| Formula | Space group | System | experiment | Method | Remark | Result |
|---|---|---|---|---|---|---|
| M-type lutetium tantalate | C2/c | - | - | PBE | - | min. Lu–1NN distance 2.249 Å; maximum distance from Lu to its first-shell neighbors 2.427 Å |
| Zn2SeTe | P3m1 | (11-20) biaxial strain, ε = +1.5% | - | LDA | - | frequency of the lowest Γ-point optical mode (negative values denote imaginary frequencies) 45.38 cm⁻¹ |
| RhCo | Fd-3m | - | - | r2SCAN | - | magnetic moment 1.3 μ_B/atom |
| WMoSe4 | P-6m2 | - | - | GLLB-SC | - | reciprocal of the direction-averaged inverse hole effective mass 0.951 m_e |
| PdNiSi2 | Pmc21 | - | - | PBE | doubtful: the k-mesh, or the interpolation on it, may be too coarse | density of states at the Fermi level 0.317 states/eV per atom |
| In2Mn2N3Cl3 | P-6m2 | - | - | PBE | - | magnetic moment 0.7 μ_B/atom |
| hexagonal diamond silicon | P63/mmc | - | highest zone-centre phonon = 516 cm⁻¹ (4-layer polytype, powder, Raman at room temperature) | rSCAN | without LO-TO splitting | top zone-centre optical mode 514 cm⁻¹ |
| InPbSe | R-3m | - | - | r2SCAN+rVV10 | - | DOS near EF (about ±0.2 eV) 0.397 states/eV per atom |
| HfWO4 | P4/mmm | - | - | r2SCAN | - | mean atomic volume 10 Å³/atom |
| Al5P3As2 | R3m | - | - | GFN1-xTB (tight binding) | - | modulus of rigidity (Hill average) 33.59 GPa; modulus of elasticity (Hill average) 86.63 GPa; elastic modulus C11 121.5 GPa; elastic modulus C12 45.97 GPa; elastic modulus C13 37.90 GPa; elastic modulus C33 130.7 GPa |
| GeZr3O8 | Pmmm | - | - | PBE0 | - | calculated E_gap 3.3 eV |
| Cd2ZnTe3 | I-4m2 | under uniaxial strain of -2% in the [001] direction | - | HSE06@PBE | - | calculated E_gap 1.6 eV |
| 2H-niobium ditelluride | - | - | - | vdW-DF-C09 | - | elastic modulus C33 73.80 GPa; elastic modulus C44 18.06 GPa; ν (Hill average) 0.267 |
| Ti3MoSi2C6 | C2 | under biaxial strain of +2% in the (001) plane, other dimensions fixed | - | SevenNet-0 (machine-learned potential) | - | strain energy 10.75 meV atom⁻¹; average in-plane stress (tensile positive) 6.810 GPa |
| zinc-blende AlP | F-43m | - | band gap = 2.45 eV (300 K) | GW (G₀W₀@PBE) | - | calculated E_gap 2.4 eV |
| gallium phosphide | R-3m | (0001) biaxial strain, ε = +1.2% | unstrained GaP (F-43m): band gap = 2.26 eV (approximate) | r2SCAN | - | calculated E_gap 1.1 eV |
| zinc-blende ZnS | - | (001) biaxial strain, ε = -1.5% | - | PBEsol | - | strain energy 2.559 meV atom⁻¹; average in-plane stress (tensile positive) -1.441 GPa |
| In3PAs2 | Imm2 | - | - | GFN1-xTB (tight binding) | - | mean atomic volume 28 Å³/atom |
| TiNbCo2 | Pmm2 | - | - | TPSS | - | DOS near EF (about ±0.2 eV) 0.945 states/eV per atom; Fermi velocity averaged over the Fermi surface 2.562 10⁵ m/s |
| Ga2AlN3 | Immm | under uniaxial strain of +1% in the [001] direction | Ga2AlN3 (alloy, P63mc): band gap = 4.09 eV (film, photoluminescence peak) | PBEsol | - | calculated E_gap 1.2 eV |
| Pb2HgTe3 | Imm2 | in the unit cell of Cd2HgTe3 | - | r2SCAN+rVV10 | - | DOS near EF (about ±0.2 eV) 0.311 states/eV per atom |
| beta-silicon carbide | - | - | volume = 10.35 Å³/atom (diffraction) | PBE | - | mean atomic volume 11 Å³/atom |
| MgCd3S4 | Amm2 | - | - | r2SCAN | - | reciprocal of the direction-averaged inverse hole effective mass 0.488 m_e |
| GaAlAs2 | P3m1 | -1.5% biaxial strain in the (0001) plane | - | PET-OMAD-S+D3(BJ) (machine-learned potential) | - | strain energy 5.095 meV atom⁻¹; average in-plane stress (tensile positive) -2.574 GPa |
| NbMoRhCo | Pmmm | P = 7.5 GPa | - | PBE | - | mean atomic volume 14 Å³/atom |
| PbCd2S3 | Cc | under uniaxial strain of -2.4% in the [010] direction | - | PBEsol | - | reciprocal of the direction-averaged inverse hole effective mass 1.198 m_e; strain energy 0.346 meV atom⁻¹; tension-positive uniaxial stress -0.187 GPa |
| CoCuAl2 | P4/mmm | - | - | EAM (force field) | - | frequency of the lowest Γ-point optical mode (negative values denote imaginary frequencies) -53.83 cm⁻¹ |
| ScBN2 | P4/mmm | - | - | PET-OMAD-S (machine-learned potential) | without LO-TO splitting | top zone-centre optical mode 745 cm⁻¹ |
| Nb4SiSe4 | - | sheet, on the lattice of Nb4SiTe4 | - | PBEsol | - | mean NN distance 2.584 Å; out-of-plane distance between the outermost atoms 6.798 Å; ⟨d⟩ from the Se site to its 4 NNs 2.700 Å |
| cadmium diphosphide | I4122 | - | CdP2 (Pna21): volume = 23.07 Å³/atom (diffraction) | r2SCAN | - | mean atomic volume 22 Å³/atom |
| wurtzite AlN | P63mc | -1% biaxial strain in the (0001) plane | unstrained AlN (P63mc): band gap = 6.28 eV | HSE06 | - | calculated min. direct gap 5.591 eV |
| Ge5Si9 | C2 | - | - | HSE06@PBE | - | calculated min. direct gap 1.497 eV |